Computed values

Formula & Symmetry & System & experiment & Method & Remark & Result \\
\hline
trigonal InNa$_3$Cl$_6$ & P$\bar{3}$1c & S at the Cl position, 1 in every 24 substituted & - & vdW-DF2 & doubtful: it includes the strain energy of another functional's geometry & substitutional energy 2.62 eV \\
AgPt$_2$B & R3m & (11$\bar{2}$0) surface, d$_{slab}$ = 6.0 Å & - & HSE06 hybrid DFT & doubtful: it includes the strain energy of another functional's geometry & surface energy σ 1.32 J m⁻² \\
ordered Cr$_2$In$_{0.5}$Al$_{0.5}$C & P$\bar{6}$m2 & (11$\bar{2}$0) surface, d$_{slab}$ = 4.3 Å & - & DFT (PBEsol) & - & net magnetic moment μ 0.38 μB/atom \\
Ca$_2$SrTe$_3$ & Immm & (0 0 1) surface, d$_{slab}$ = 6.8 Å & - & HSE12+SOC & - & ionisation energy 4.49 eV \\
HfSbTe & Immm & (1 0 0) surface, d$_{slab}$ = 3.8 Å & - & r2SCAN+rVV10 & doubtful: it includes the strain energy of another functional's geometry & surface energy σ 0.98 J m⁻² \\
Ca4Sn3GeN8 & R-3m & Sb substituting for Sn, 1 in 6 & - & r2SCAN meta-GGA & doubtful & substitutional energy 2.04 eV \\
Sr3Au2Ge2 & - & (001) film, about 14 Å thick (on the ordered crystal's own axes), with Na for the outermost Sr & - & DFT (PBEsol) & - & DOS within ~0.2 eV of E$_F$ 0.612 states/eV per atom \\
ZrRuSb & F-43m & - & - & TM & doubtful: it includes the strain energy of another functional's geometry & E$_f$ -0.57 eV per atom \\
Lu$_2$CAt$_2$ & P$\bar{3}$m1 & two-dimensional crystal, 3L & - & DFT-LDA & - & DOS within ~0.2 eV of E$_F$ 0.121 states/eV per atom \\
Pb4CdS2Te3 & Cm & - & - & B1WC & - & computed E$_g$ 1.05 eV \\
Pd$_4$Zr$_2$HfAs$_4$ & P1 & neutral As on the Zr site (15-fold site), vs. pure elements, 33 atoms/cell & - & MACE-MPA-0 (machine-learned potential) & - & E$_f$ 3.11 eV \\
ZnPt$_7$Si$_2$ & I4/mmm & neutral Zn on the Pt site (4-fold site), vs. pure elements, 30 atoms/cell & - & r2SCAN meta-GGA & - & E$_f$ 1.19 eV \\
ordered Ga$_{0.25}$Al$_{0.75}$N & P$\bar{4}$m2 & - & Ga0.25Al0.75N (alloy, wurtzite, P63mc): band gap 5.25 eV (film, 300 K, deep-UV photoluminescence) & DD-r2SCANH & - & computed largest E$_g$ near the Fermi energy 5.358 eV; computed energy gap between occupied and unoccupied states 5.358 eV \\
Ag$_3$Pt$_5$ & Cmmm & neutral Pt vacancy (site 3 of 3), supercell of 32 atoms, under platinum-rich conditions & - & PET-OMat-S (machine-learned potential) & - & E$_f$ 0.97 eV \\
YbMgGe & Pnma & - & - & r2SCAN meta-GGA & doubtful & E$_f$ -0.66 eV per atom \\
Sn$_2$AlNb$_5$ & I4/mcm & (1 0 1) surface, d$_{slab}$ = 4.6 Å & - & HISS & - & DOS within ~0.2 eV of E$_F$ 0.568 states/eV per atom \\